First-principles data

## HfSi3C2Ge2 (space group P3m1, #156)
rev-vdW-DF2 results
density of states within about 0.2 eV of the Fermi energy: 0.342 states/eV per atom

## ordered Hf0.5Zr0.5N (space group P-6m2, #187), P-6m2 atomic arrangement with 25% mixed pairs
GGA-PBE results
density of states within about 0.4 eV of the Fermi energy: 0.257 states/eV per atom

## Cu4In3ScO8 (space group C2/m)
DFT-LDA results
E_f: -1.61 eV atom⁻¹

## ordered In0.5Al0.5N (space group P3m1, #156)
SevenNet-l3i5+D3(BJ) (machine-learned potential) results
E_f: -0.65 eV atom⁻¹

## TaZn2 (space group Fd-3m, #227), uniaxial strain ε = +0.5% along [111]
GGA-PBEsol results
density of states at the Fermi level: 0.366 states/eV per atom
total energy per atom referenced to zero strain: 0.286 meV/atom
uniaxial normal stress (compression negative): 1.278 GPa

## Pt4Ni2Ge3 (space group Amm2, #38)
GGA-PBE results
cell volume per atom: 14.6 Å³ per atom

## In3PAsSb (space group Cm)
PET-OMat-S (machine-learned potential) results
lowest Γ-point phonon frequency excluding acoustic modes (imaginary reported as negative): 29.58 cm⁻¹

## Fe6CuNi (space group P4/mmm, #123)
GGA-PBE results
density of states within about 0.2 eV of the Fermi energy: 0.931 states/eV per atom
spin polarization around the Fermi energy: -47.94 %
highest spin moment of any atom: 2.604 μB

## trigonal Te (space group P3_121, #152)
GGA-PBEsol results
cell volume per atom: 31.7 Å³ per atom
experiment: volume 33.99 Å³/atom (diffraction)

## TaVCN (space group P31m, #157)
r²SCAN results
calculated band gap: 0.00 eV

## SiO2 (space group I4_1/amd, #141), +4.5% (100) biaxial strain
GGA-PBEsol results
total energy per atom referenced to zero strain: 46.54 meV/atom
mean in-plane stress (negative in compression): 17.74 GPa

## V3P2Se3 (space group P-62m, #189)
GGA-PBEsol results
crystallographic density Dx: 5.969 g/cm³
mean nearest-neighbour distance: 2.425 Å
a: 6.926 Å
length of lattice vector c: 3.024 Å
mean P-site bond distance (CN = 6): 2.596 Å

## Ti5CN4 (space group R-3m, #166), -3% biaxial strain parallel to (11-20), zero out-of-plane strain
GGA-PBEsol results
density of states within about 0.2 eV of the Fermi energy: 0.349 states/eV per atom
total energy per atom referenced to zero strain: 41.00 meV/atom
mean in-plane stress (negative in compression): -24.65 GPa

## LiZnP (space group F-43m), -0.5% uniaxial strain along [001]
GGA-PBEsol results
lowest Γ-point phonon frequency excluding acoustic modes (imaginary reported as negative): 239.4 cm⁻¹
mean electronic dielectric constant ε∞: 9.982
directionally averaged long-wavelength refractive index: 3.159

## Ti4MoN5 (space group R-3m, #166), uniaxial [0001] strain of +3%, laterally clamped
GGA-PBE results
density of states within about 0.2 eV of the Fermi energy: 0.442 states/eV per atom

## Bi-IV (space group Cmce, #64)
GGA-PBE results
density of states within about 0.2 eV of the Fermi energy: 0.540 states/eV per atom